Calculated properties

Formula, Symmetry, Case, lab value, Method, Volume [Å^3/atom]
VO₂ (vanadium dioxide), Imma, ISPIN = 1, VO2 (P21/c): volume 9.79 Å³/atom (diffraction), r2SCAN, 10.1
Ir₃Se₅I, Cm, -, -, r2SCAN+D4, 20.6
SiCH₅Cl, Cmc2₁, -, -, r2SCAN+D4, 14.2
Ni₂Si (dinickel silicide), Pnma, -, volume 10.92 Å³/atom (diffraction), r2SCAN, 10.7
BaSrTe2, Fm-3m, -, -, PBE, 36.1
H3B7O9, R3, -, -, PBE, 27.7
ordered Rb₀.₂₅Li₀.₇₅Br, P6₃mc, -, -, r2SCAN+rVV10, 30.3
CdNiO3, P63/mmc, -, -, r2SCAN+U, 10.7